{"formula": "Rb3As", "sg": "P63/mmc", "case": "Si substituting for As, 1 in 6", "xc": "r2SCAN", "unit-cell parameter a [angstrom]": 6.114, "unit cell dimension c [angstrom]": 10.83, "average bond length at the dopant site (11 nearest neighbors) [angstrom]": 3.826, "relative change in volume per atom [%]": 1.892}
{"formula": "CrTiP", "sg": "P-62m, hexagonal", "xc": "r2SCAN", "unit-cell parameter a [angstrom]": 6.380, "unit cell dimension c [angstrom]": 3.231, "experiment": "a = 6.4, c = 3.29 Å (diffraction)"}
{"formula": "lanthanum lutetium oxide", "sg": "P3m1, trigonal", "case": "Sc on the Lu site (Sc_Lu), 1 out of 6", "xc": "PBE", "unit-cell parameter a [angstrom]": 3.756, "unit cell dimension c [angstrom]": 5.998, "average bond length at the dopant site (4 nearest neighbors) [angstrom]": 2.074, "relative change in volume per atom [%]": -0.407}
{"formula": "In4Te2SeS", "sg": "P3m1, trigonal", "xc": "PBE+D3(BJ)", "unit-cell parameter a [angstrom]": 4.149, "unit cell dimension c [angstrom]": 16.95}